Calculated properties

Within DFT (r2SCAN), the (001) face of florenskyite (TiFeP) (6.7 Å thin film) (remark: doubtful) is found to have a DOS near EF (about ±0.2 eV) of 0.502 states/eV per atom, a near-EF spin polarization of -0.40 % and a maximum local spin moment of 2.720 μ_B.

Within HISS, the (100) surface of SrIn5 (Cmmm) (7.0 Å film) (remark: doubtful) is found to have a DOS near EF (about ±0.2 eV) of 0.383 states/eV per atom.

Within DFT (r2SCAN), the (0001) face of Sc4IrNi2 (R-3m, No. 166) (7.2 Å thin film) is found to have a DOS near EF (about ±0.2 eV) of 0.610 states/eV per atom.

Within mBEEF, the (010) face of TaRh6Pt5 (Cmmm, No. 65) (17.4 Å thin film) is found to have a DOS near EF (about ±0.2 eV) of 1.147 states/eV per atom.

Within hybrid DFT (HSE06), the (100) face of Ti6RuFe (I4/mmm, No. 139) (8.5 Å thin film) is found to have a DOS near EF (about ±0.2 eV) of 0.476 states/eV per atom.

Within DFT-PBEsol, Zr4PdAg (P4/mmm, No. 123) is found to have a DOS near EF (about ±0.2 eV) of 0.507 states/eV per atom, a G_Hill of 47.84 GPa, a Hill-averaged Young's modulus of 127.1 GPa, an elastic constant C11 of 192.7 GPa, an elastic constant C12 of 74.88 GPa and an elastic constant C13 of 109.1 GPa.

The (110) face of ordered YGa0.2Al0.8 (P4/mmm, No. 123) (7.5 Å thin film) was studied in DFT (r2SCAN), where its DOS near EF (about ±0.2 eV) equals 0.919 states/eV per atom.

The (100) face of Hf3Sb (I-4, No. 82) (11.1 Å thin film) was studied in DFT (r2SCAN), where its DOS near EF (about ±0.2 eV) equals 0.633 states/eV per atom.

The (001) face of Mo6Ag (Fmmm, No. 69) (15.8 Å thin film) was studied in AM05, where its DOS near EF (about ±0.2 eV) equals 0.747 states/eV per atom.

The (110) face of Ru3GeSi2 (P4/mmm, No. 123) (6.2 Å thin film) was studied in hybrid DFT (HSE06), where its DOS near EF (about ±0.2 eV) equals 0.354 states/eV per atom.

Within BLYP, a slab cut parallel to the (100) plane of LaPdAuGe2 (~9 Å thick, indexed on the ordered crystal's axes) is found to have a DOS near EF (about ±0.2 eV) of 0.650 states/eV per atom.

Within SG4, the (100) surface of YPd2Sn2 (P4/nmm) (4.4 Å film) is found to have a DOS near EF (about ±0.2 eV) of 0.590 states/eV per atom.

Within r2SCAN+rVV10+SOC, the (0001) face of Ti6Bi2N (P-3m1, No. 164) (19.2 Å thin film) is found to have a DOS near EF (about ±0.2 eV) of 1.071 states/eV per atom.

In the lab, YbMn2Ge2 (I4/mmm) shows an ordered moment of 3.03 μB (powder, for Mn, 10 K, neutron diffraction). Within mBEEF, YbMn2Ge2 (I4/mmm) (remark: 4f moments left out) is found to have a DOS near EF (about ±0.2 eV) of 0.452 states/eV per atom, a near-EF spin polarization of -39.86 % and a maximum local spin moment of 2.652 μ_B.

AuSn2Sb (R3m, No. 160) was studied in hybrid DFT (HSE06), where its DOS near EF (about ±0.2 eV) equals 0.436 states/eV per atom and its average Fermi velocity equals 9.794 10⁵ m/s.

The (100) surface of FeCu8 (I4/mmm) (7.6 Å film) was studied in DFT (r2SCAN) (remark: not the ground state), where its DOS near EF (about ±0.2 eV) equals 0.597 states/eV per atom and its maximum local spin moment equals 3.151 μ_B.

Within DFT (r2SCAN), the (100) face of ZrTa2Si2 (P4/mbm, No. 127) (10.3 Å thin film) is found to have a DOS near EF (about ±0.2 eV) of 0.652 states/eV per atom.

The (10-10) face of AlTiSiN (P6_3mc, No. 186) (12.3 Å thin film) was studied in DFT-PBEsol (remark: doubtful: the cells may differ in a second way, such as a distortion that only some of them made, so their differences needn't come from the stated change), where its DOS near EF (about ±0.2 eV) equals 0.496 states/eV per atom.

Within hybrid DFT (HSE06), the (10-10) surface of LaIrSb (P-62m) (19.4 Å film) is found to have a DOS near EF (about ±0.2 eV) of 0.338 states/eV per atom.

Within rev-vdW-DF2, the (101) surface of CaPd2Au4 (I4/mmm) (4.2 Å film) (remark: doubtful) is found to have a DOS near EF (about ±0.2 eV) of 0.428 states/eV per atom.

Within DFT (r2SCAN), the (001) face of Ni4Al (I4/m, No. 87) (5.3 Å thin film) is found to have a DOS near EF (about ±0.2 eV) of 1.495 states/eV per atom.

Ca5Pd4Ag (P4/mmm, No. 123) was studied in optB88-vdW, where its DOS near EF (about ±0.2 eV) equals 0.336 states/eV per atom.

A (10-10) film of La6GaSn2 (about 7 Å thick (on the ordered crystal's own axes), with Ce for the outermost La) was studied in DFT (r2SCAN), where its DOS near EF (about ±0.2 eV) equals 0.999 states/eV per atom, its near-EF spin polarization equals 87.28 % and its maximum local spin moment equals 1.445 μ_B.

Within DFT-PBEsol, the (100) face of Hf4CN (I4_1md, No. 109) (3.8 Å thin film) is found to have a DOS near EF (about ±0.2 eV) of 0.947 states/eV per atom.

Within r2SCAN+rVV10, the (110) surface of Sc3ZnAl2 (P4/mmm) (9.3 Å film) is found to have a DOS near EF (about ±0.2 eV) of 0.613 states/eV per atom.

Within DFT (r2SCAN), the (11-20) face of Sc4PtCu2Al (R-3m, No. 166) (9.2 Å thin film) is found to have a DOS near EF (about ±0.2 eV) of 0.711 states/eV per atom.

Within hybrid DFT (HSE06), the (001) surface of Ru3Rh2CoAl6 (Immm) (12.5 Å film) is found to have a DOS near EF (about ±0.2 eV) of 0.260 states/eV per atom.

The (110) face of Ti2MnIn (P4/mmm, No. 123) (6.4 Å thin film) was studied in DFT-PBEsol, where its DOS near EF (about ±0.2 eV) equals 0.829 states/eV per atom.

Within DFT-PBEsol, the (010) face of Y2Ni2Ga (Immm, No. 71) (10.6 Å thin film) is found to have a DOS near EF (about ±0.2 eV) of 0.846 states/eV per atom.

Within r2SCAN+SOC, the (101) face of RhPd5 (P4/mmm, No. 123) (8.0 Å thin film) is found to have a DOS near EF (about ±0.2 eV) of 2.007 states/eV per atom.

A slab cut parallel to the (100) plane of V4N3 (t ≈ 8 Å, outermost V atoms replaced with Nb) was studied in DFT-PBEsol, where its DOS near EF (about ±0.2 eV) equals 0.689 states/eV per atom.

SrCu2Sn (R-3m, No. 166) was studied in WC, where its DOS near EF (about ±0.2 eV) equals 0.301 states/eV per atom and its average Fermi velocity equals 7.328 10⁵ m/s.